DFT results

Within DFT-PBEsol, neutral antisite gallium on the aluminum sublattice (Ga_Al) (site 2 of 3) in rhombohedral ordered Ga0.5Al1.5O3 (R3) (70-atom simulation cell) is found to have a calculated largest Eg near the Fermi energy of 4.424 eV and a calculated electronic gap between occupied and empty levels of 4.424 eV. As measured, Ga0.5Al1.5O3 (alloy, R-3c) has a band gap of 7.88 eV (film, XPS energy-loss onset).
CsKCl2 (P4/mmm) was studied in DFT (LDA) (remark: doubtful: the cell and its end members may not have kept one structure), where its formation energy referenced to the Pm-3m phases of CsCl and KCl equals 40.78 meV atom⁻¹.
Within PET-MAD-S 1.6 (machine-learned potential), Au2InSb (P21/m) is found to have an E_form of -0.09 eV atom⁻¹.
Within DFT-PBEsol, B2 PdCu (Pm-3m) (remark: doubtful) is found to have a mean density of states in a window of roughly ±0.2 eV centred on EF of 0.705 states/eV per atom.
An indium substitutional on silicon (In_Si) in zincblende Si0.5Ge0.5 (1 out of 27) was studied in DFT (LDA) (remark: doubtful), where its total magnetic moment per cell equals 0.234 μB and its largest on-site spin moment equals 0.018 μB.
A nitrogen substitutional on carbon (N_C) in orthorhombic SiC (Imm2) (biaxial ε∥ = -3% on (110), 25% N) was studied in DFT-PBEsol, where its unit-cell edge length a equals 2.990 Å, its unit-cell parameter b equals 3.092 Å, its c equals 4.228 Å, its mean distance between the dopant and its 4 nearest neighbours equals 1.867 Å and its atomic volume change ΔΩ/Ω0 equals -0.684 %.
The (110) surface plane of cubic cesium thallium iron fluoride (Cs2TlFeF6) (Fm-3m) (film thickness 9.9 Å) was studied in DFT-PBE, where its CBM depth below vacuum equals 4.52 eV.
Within DFT-r2SCAN, tetragonal HfPd2 intermetallic (I4/mmm) is found to have a unit-cell edge length a of 3.398 Å and a c of 8.719 Å. As measured, it has a = 3.4 Å (MoSi2 type).